Simulation summary

NaCl-type magnesium selenide by GGA-PBEsol -> ρ_calc 4.243 g/cc, mean nearest-neighbour (NN) spacing 2.724 Å, lattice constant a 5.448 Å, avg. NN distance at the Mg site (6 neighbors) 2.724 Å [experiment: density 4.2 g/cm³ (rock salt), a = 5.46 Å (rock salt, 300 K, X-ray diffraction)]
MoNbSi4 (space group Cmme) by MACE-MPA-0 (machine-learned potential) -> average volume per atom 14.0 A^3/atom
Mg3PdCu8 (space group P-4m2), +4.5% shear strain between [100] and [001] by MACE-MPA-0 (machine-learned potential) -> elastic strain energy 4.555 meV/atom, stress in shear 2.291 GPa
Ag2SrAs2 (space group P4/nmm) by DFT-LDA -> N(E) within ~0.2 eV of EF 0.305 states/eV per atom
wurtzite MgS (space group P63mc) by GGA-PBE -> bulk modulus 54 GPa [experiment: MgS (Fm-3m): bulk modulus 78.9 GPa]
AlGaCu2O4 (space group P-3m1) by SevenNet-0+D3(BJ) (machine-learned potential) -> elastic modulus C44 21.58 GPa
ZrN (zirconium mononitride) (space group P6_3/mmc), biaxial ε∥ = -1.5%, (11-20) plane by r2SCAN meta-GGA -> average volume per atom 11.8 A^3/atom [experiment: unstrained ZrN (Fm-3m): volume 11.99 Å³/atom (diffraction)]
ordered Sn0.25Ge0.75Se, 2D sheet, +0.8% equibiaxial in-plane strain by GGA-PBE (remark: doubtful) -> conduction-band effective mass 0.24 m_0
CaMnZn (space group P4/nmm) by DFT-LDA -> N(E) within ~0.2 eV of EF 0.767 states/eV per atom, spin polarization near the Fermi level -44.88 %, highest spin moment of any atom 3.252 μ_B
low quartz (silicon dioxide), P = 4 GPa by GGA-PBEsol -> (V − V0)/V0 -9.268 %
Cu8NiSb3 (space group I-4m2) by r2SCAN meta-GGA (remark: doubtful: it includes the strain energy of another functional's geometry) -> ΔHf 0.10 eV atom⁻¹
In2GaAlO6 (space group Cm) by MACE-MPA-0 (machine-learned potential) -> ΔHf -2.03 eV atom⁻¹
Zr2PbSrO6 (space group P4/mmm) by HSE06@PBE -> calculated electronic band gap 4.48 eV
GeHf3O8 (space group C2/m) by GGA-PBE -> ρ_calc 8.524 g/cc, mean nearest-neighbour (NN) spacing 1.996 Å, lattice constant a 9.481 Å, unit cell dimension b 6.326 Å, c-axis lattice parameter 4.782 Å, β (conventional cell) 90.22 degrees
CdZnTe2 (space group P-4m2), -1.5% uniaxial strain along [100], other dimensions held by MACE-MPA-0 (machine-learned potential) -> elastic strain energy 1.542 meV/atom, uniaxial stress σ (positive in tension) -1.006 GPa
SnPF (space group P-6m2) by r2SCAN meta-GGA -> calculated electronic band gap 0.00 eV